| Compound | Space group | System | Method | Remark | Cell volume per atom [Å³ per atom] | experimental value |
|---|---|---|---|---|---|---|
| CaMnAs | P4/nmm | at 4.5 GPa | r2SCAN meta-GGA | doubtful | 19.5 | - |
| La2Ag3Au | Pmm2 | - | DFT (PBEsol) | - | 23.4 | - |
| Ag | Im-3m | - | MACE-MPA-0 (machine-learned potential) | - | 18.3 | Ag (Fm-3m): volume = 17.05 Å³/atom (293 K, diffraction) |
| Mg4NiPtS8 | C2/m | +1.6% uniaxial strain parallel to [100] | DFT (PBEsol) | - | 19.2 | - |
| AgAlS2O8 | C2/m | - | r2SCAN meta-GGA | - | 12.0 | - |
| KSbSe2 | P4/mbm | - | DFT (PBEsol) | - | 27.7 | KSbSe2 (P-1): volume = 30.48 Å³/atom (diffraction) |
| Ag4CuAl3 | P2/m | - | HSE03 | - | 16.1 | - |
| FePt2Pd | Pmmm | - | rVV10 | - | 15.2 | - |
| AuHg2GaTe4 | I-42m | - | r2SCAN meta-GGA | - | 32.7 | - |
| SnPb14Si | R3m | - | PET-MAD-S 1.6 (machine-learned potential) | - | 39.5 | - |
| N-Nb2O5 | C2/m | -2.4% equibiaxial strain in (001) | r2SCAN meta-GGA | doubtful: the cell isn't fully relaxed | 13.6 | unstrained Nb2O5 (C2/c): volume = 11.91 Å³/atom (diffraction) |
| InGaAl5Sb7 | R3m | - | HSE06 hybrid DFT | - | 30.1 | - |